Simulation summary

Calculations on CdCl2 (P-3m1) with HSE06+D3(BJ) yield a computed lowest direct band-gap energy E_dir of 5.090 eV. Experimentally, CdCl2 (R-3m) has a band gap of 6.4 eV (single crystal, near-normal-incidence reflectance). Calculations on lithium nitride (Li3N) (#221) ([001] axis strained uniaxially by -1%) with DD-r2SCANH yield a computed lowest direct band-gap energy E_dir of 3.163 eV. With DFT-HSE06, we obtain for F1 In1 O3 Sr2 (#129) a computed lowest direct band-gap energy E_dir of 4.562 eV. With DD-r2SCANH, we obtain for Zn3Ga2Se6 (R3) (+2% uniaxial strain along [0001], other dimensions held) a computed lowest direct band-gap energy E_dir of 2.584 eV. Calculations on Al1 In2 N3 (#164) (-1.6% biaxial strain parallel to (0001)) with DFT-PBEsol yield a computed lowest direct band-gap energy E_dir of 1.278 eV. With HSEsol, we obtain for MgAgCl3 (P-31m) (+1.2% biaxial strain in the (11-20) plane) a computed lowest direct band-gap energy E_dir of 4.511 eV. Calculations on K2ZrF6 (P-31m) with GW (G0W0 from r2SCAN) yield a computed lowest direct band-gap energy E_dir of 11.24 eV. With r2SCAN0, we obtain for Ca3 O6 Se1 (#148) a computed lowest direct band-gap energy E_dir of 6.264 eV. With HLE17, we obtain for Hf2 Ir1 O8 V1 (#35) (at the lattice parameters of Hf2NbIrO8) a computed lowest direct band-gap energy E_dir of 0.356 eV. Calculations on AsNO (P32) with DFT-PBEsol yield a computed lowest direct band-gap energy E_dir of 2.451 eV. Calculations on ilmenite-type cadmium metastannate (-1.2% biaxial strain parallel to (10-10)) with optB88-vdW yield a computed lowest direct band-gap energy E_dir of 1.344 eV. As measured, unstrained CdSnO3 (ilmenite, R-3) has a band gap of 3.07 eV. Calculations on Se1 Te2 (#186) ([1-100] axis strained uniaxially by +1%) with HSE06+D3 yield a computed lowest direct band-gap energy E_dir of 0.853 eV, an E_strain of 0.644 meV/atom and an axial stress under uniaxial loading (tensile positive) of 0.578 GPa. Calculations on Au1 Ca1 Sb1 Sr1 (#216) with DD-r2SCANH yield a computed lowest direct band-gap energy E_dir of 0.929 eV. With HISS, we obtain for La3CuSnSe7 (P63) a computed lowest direct band-gap energy E_dir of 2.636 eV. Calculations on CS2 (Pa-3) with DD-r2SCANH yield a computed lowest direct band-gap energy E_dir of 6.259 eV. Calculations on Al8 N1 P7 (#115) with DFT (LDA) yield a computed lowest direct band-gap energy E_dir of 0.872 eV. With DFT-HSE06, we obtain for zinc metagermanate (ZnGeO3) (#38) a computed lowest direct band-gap energy E_dir of 3.376 eV. Calculations on Hg2 Pb1 S4 Zn1 (#121) (at the lattice parameters of CdHg2ZnS4) with DFT-r2SCAN yield a computed lowest direct band-gap energy E_dir of 1.838 eV. Calculations on Bi3 Cs2 K2 Mg4 Sb1 (#107) with r2SCANh yield a computed lowest direct band-gap energy E_dir of 1.411 eV. With TASK, we obtain for Si3 Sn1 (#59) a computed lowest direct band-gap energy E_dir of 0.924 eV. With sX-LDA, we obtain for Cs2NaSbBr6 (Fm-3m) a computed lowest direct band-gap energy E_dir of 3.060 eV. With DFT-HSE06, we obtain for Na6OTe2 (Fm-3m) a computed lowest direct band-gap energy E_dir of 1.651 eV. Calculations on At2 H1 Lu1 (#194) with DSH yield a computed lowest direct band-gap energy E_dir of 4.190 eV. With DFT-HSE06, we obtain for BaMg2P2 (Fddd) a computed lowest direct band-gap energy E_dir of 1.648 eV. With r2SCAN+D3(BJ), we obtain for beryllium telluride (BeTe) (#164) a computed lowest direct band-gap energy E_dir of 3.024 eV. When BeTe (F-43m) is measured, the smallest direct gap is 4.2 eV. With DFT-HSE06, we obtain for Be1 C1 N2 (#119) ([001] axis strained uniaxially by -1%) a computed lowest direct band-gap energy E_dir of 5.579 eV. Calculations on Ba2 Cu1 F1 O2 (#166) (+1% biaxial strain parallel to (0001)) with DFT-HSE06 yield a computed lowest direct band-gap energy E_dir of 3.791 eV. Calculations on Ba1 Cl6 La1 Na1 (#143) with DD-RSH-CAM yield a computed lowest direct band-gap energy E_dir of 7.927 eV. With DFT (LDA), we obtain for Ba2ZrTiO6 (Fm-3m) a computed lowest direct band-gap energy E_dir of 2.361 eV. Calculations on Mg6 S1 Se4 Te1 (#8) with DFT-PBEsol yield a computed lowest direct band-gap energy E_dir of 1.790 eV. Calculations on Au1 Ga1 Se2 (#84) (+1% biaxial strain parallel to (110)) with DFT-HSE06 yield a computed lowest direct band-gap energy E_dir of 3.813 eV. Calculations on Mg2 O3 Zn1 (#187) (+1% biaxial strain parallel to (0001)) with M06 yield a computed lowest direct band-gap energy E_dir of 4.944 eV.